First-principles data

Q: What does BEEF-vdW give for At1 I7 Pb4 [Cm]?
A: The cell volume per atom is 48.5 Å3/atom.

Q: What does vdW-DF3-opt1 give for Nb6SnBi [Pm-3]?
A: The cell volume per atom is 18.6 Å3/atom.

Q: What does HISS give for Y3C2 [C2/m]?
A: The cell volume per atom is 21.5 Å3/atom.

In the lab, unstrained Ge (Fd-3m) shows a volume of 22.64 Å³/atom (298 K, diffraction).
Q: What does MS-PBEl give for hexagonal-diamond Ge [P6_3/mmc] (under biaxial strain of +0.8% in the (0001) plane)?
A: The cell volume per atom is 23.5 Å3/atom.

Task: estimate the DFT-HSE06 result for Ag2 Al1 In1 S2 Se2 [P1].
Answer: cell volume per atom 24.7 Å3/atom

Task: estimate the HISS result for Ag1 Ga1 Mg2 Te4 [I-42m] (ε_[001] = +4.5%, uniaxial).
Answer: cell volume per atom 32.3 Å3/atom

Q: What does HSEsol+SOC give for Sc3Zn2Ga [P-3m1] (+0.8% biaxial strain in the (0001) plane)?
A: The cell volume per atom is 18.4 Å3/atom.

Q: What does DFT-r2SCAN give for Cu3 O2 Tl1 [P2] (at 5 GPa)?
A: The cell volume per atom is 14.7 Å3/atom.

Q: What does DFT-r2SCAN give for Cu2 Se4 Si1 Zn1 [Pmn2_1]?
A: The cell volume per atom is 21.1 Å3/atom.

Q: What does DFT-r2SCAN give for In3AlP3As [Amm2] (+1.2% biaxial strain in the (010) plane)?
A: The cell volume per atom is 25.4 Å3/atom.

Q: What does DFT-r2SCAN give for Al1 Mg3 Y4 [P4/mmm]?
A: The cell volume per atom is 26.6 Å3/atom.

Task: estimate the DFT (LDA) result for CsNa2LaCl6 [R3].
Answer: cell volume per atom 27.8 Å3/atom

Task: estimate the DFT-PBEsol result for Ge1 Hf4 Ni1 [I422].
Answer: cell volume per atom 18.1 Å3/atom

Q: What does r²SCAN+SOC give for Hf1 Pd2 Zr3 [P4mm]?
A: The cell volume per atom is 19.8 Å3/atom.

Q: What does PET-MAD-S 1.6 (machine-learned potential) give for B2NP [I-42d] (at 6 GPa)?
A: The cell volume per atom is 8.4 Å3/atom.

In the lab, Al1 O3 Y1 (P63/mmc) shows a volume of 12.34 Å³/atom (diffraction).
Q: What does DFT-PBEsol give for Al1 O3 Y1 [R-3]?
A: The cell volume per atom is 11.2 Å3/atom.